First-principles data

## PbZnSeTe (R3m, #160)
PET-MAD-S 1.6 (machine-learned potential) results
energy of formation: -0.46 eV/atom

## Ni4Al3Pt (Im-3m)
GGA-PBEsol results
remark: without LO-TO splitting
top optical phonon: 340 cm-1

## IrIn (Pm-3m, #221), (001)-plane biaxial strain: +3%, cell clamped out of plane
AM05 results
density of states within about 0.2 eV of the Fermi level: 0.575 states/eV per atom
mean Fermi velocity: 3.412 10⁵ m/s
energy relative to the unstrained cell: 32.02 meV/atom
mean in-plane stress, positive in tension: 10.03 GPa

## InAuO (P4/mmm)
GGA-PBE results
volume: 18.2 Å³/atom

## Ni, +1.6% axial strain in the [001] direction
SCAN results
volume: 10.4 Å³/atom
experiment: unstrained Ni (Fm-3m): volume 10.94 Å³/atom (293 K, diffraction)

## TiMoSe2Te2 (Pm, #6), at 1.5 gigapascals
GGA-PBE results
density of states within about 0.4 eV of the Fermi level: 0.629 states/eV per atom

## LuGaO3 (P63/mmc)
GGA-PBEsol results
remark: without LO-TO splitting
top optical phonon: 701 cm-1

## TaNb3C4 (Pmm2, #25)
r2SCAN meta-GGA results
density of states within about 0.4 eV of the Fermi level: 0.217 states/eV per atom

## FeCo3 (Cmmm, #65), biaxially strained by +1.2% in the (001) plane
GGA-PBEsol results
longest distance from Co to its first shell of neighbours: 2.499 Å
strain normal to the (001) plane: -0.816 %

## Cd2Zn2S3Se (P3m1, #156)
r2SCAN meta-GGA results
computed band gap: 1.65 eV

## CdSe, isolated sheet
GGA-PBEsol results
mean distance to the nearest neighbour: 2.737 Å
height between the outermost atoms: 3.246 Å
lattice constant a: 3.876 Å
mean distance from the Cd site to its 3 nearest neighbours: 2.771 Å

## InN (P63/mmc)
GFN1-xTB (tight binding) results
volume: 15.2 Å³/atom
experiment: InN (P63mc): volume 15.39 Å³/atom (diffraction)